[r2SCAN meta-GGA] rhombohedral intermetallic CoPd3Ni3 (#160): lattice constant a = 2.645 Å, lattice constant c = 44.08 Å, density = 10.34 g/cm³, mean distance to the nearest neighbour = 2.533 Å
[r2SCAN meta-GGA] orthorhombic MgAgZn2Te4 (magnesium silver zinc telluride) (#40): lattice constant a = 8.750 Å, lattice constant b = 8.966 Å, lattice constant c = 12.44 Å, density = 5.265 g/cm³, mean distance to the nearest neighbour = 2.667 Å
[HSE06 hybrid DFT] tetragonal InGa2Al2P5 (indium gallium aluminum phosphide) (#119): lattice constant a = 5.547 Å, lattice constant b = 5.547 Å, lattice constant c = 27.84 Å, density = 3.592 g/cm³, mean distance to the nearest neighbour = 2.390 Å
[r2SCAN+D3(BJ)] triclinic C4H5BrClN3 (#2), at p = 1.5 GPa: lattice constant a = 5.766 Å, lattice constant b = 6.903 Å, lattice constant c = 8.075 Å, density = 2.304 g/cm³, mean distance to the nearest neighbour = 1.238 Å, shortest distance from Br to its first shell of neighbours = 1.879 Å
[HSE06 hybrid DFT] Sn3GeO8 (Immm), -2.4% biaxial strain in the (001) plane: lattice constant a = 6.075 Å, lattice constant b = 6.448 Å, lattice constant c = 6.679 Å, density = 7.067 g/cm³, mean distance to the nearest neighbour = 1.925 Å, shortest distance from O to its first shell of neighbours = 1.895 Å
[HSE06 hybrid DFT] rhombohedral CsRb2Ag3As2 (cesium rubidium silver arsenide) (#166), (0001) in-plane biaxial strain of -4.5%: lattice constant a = 6.044 Å, lattice constant c = 22.84 Å, density = 5.359 g/cm³, mean distance to the nearest neighbour = 2.957 Å, shortest distance from As to its first shell of neighbours = 2.557 Å, longest distance from As to its first shell of neighbours = 2.557 Å
[r2SCAN meta-GGA] orthorhombic Ge1 Mo1 Si2 Ti4 (#44): lattice constant a = 3.680 Å, lattice constant b = 4.261 Å, lattice constant c = 15.37 Å, density = 5.737 g/cm³, mean distance to the nearest neighbour = 2.653 Å, shortest distance from Si to its first shell of neighbours = 2.651 Å
[r2SCAN meta-GGA] PtNi3Ge4 (Pm), +1.5% uniaxial strain along [010]: lattice constant a = 5.377 Å, lattice constant b = 3.570 Å, lattice constant c = 5.906 Å, density = 9.693 g/cm³, mean distance to the nearest neighbour = 2.369 Å, shortest distance from Pt to its first shell of neighbours = 2.433 Å
[DFT (PBEsol)] monoclinic AuAlSnSe4 (gold aluminum tin selenide) (#5), I-4 ordered phase: lattice constant a = 8.020 Å, lattice constant b = 11.16 Å, lattice constant c = 5.674 Å, density = 6.088 g/cm³, mean distance to the nearest neighbour = 2.460 Å
[r2SCAN meta-GGA] orthorhombic YCrO3, under uniaxial strain of +1.6% in the [100] direction (remark: not the ground state): lattice constant a = 5.637 Å, lattice constant b = 7.525 Å, lattice constant c = 5.210 Å, density = 5.678 g/cm³, mean distance to the nearest neighbour = 2.038 Å, shortest distance from Y to its first shell of neighbours = 2.230 Å; vs measured: YCrO3 (orthorhombic distorted perovskite, Pnma): a = 5.522, b = 7.547, c = 5.252 Å (300 K, Pnma setting, powder X-ray diffraction, on the paper's own axes); unstrained YCrO3 (perovskite, Pnma): density 5.746 g/cm³ (from unit-cell volume)
[DFT (PBEsol)] orthorhombic intermetallic Au6Mn5 (#71): lattice constant a = 4.336 Å, lattice constant b = 6.397 Å, lattice constant c = 12.71 Å, density = 13.72 g/cm³, mean distance to the nearest neighbour = 2.656 Å, shortest distance from Au to its first shell of neighbours = 2.602 Å
[r2SCAN meta-GGA] MgIrZn2O6 (R3), at 5 GPa: lattice constant a = 5.132 Å, lattice constant c = 13.41 Å, density = 7.220 g/cm³, mean distance to the nearest neighbour = 1.944 Å
[r2SCAN+D3(BJ)] triclinic Ag1 F12 Sb2 (#2) (remark: doubtful: two programs disagree under rVV10): lattice constant a = 5.079 Å; vs measured: a = 5.224, b = 5.467, c = 8.779 Å (single crystal, single-crystal X-ray diffraction, on the paper's own axes)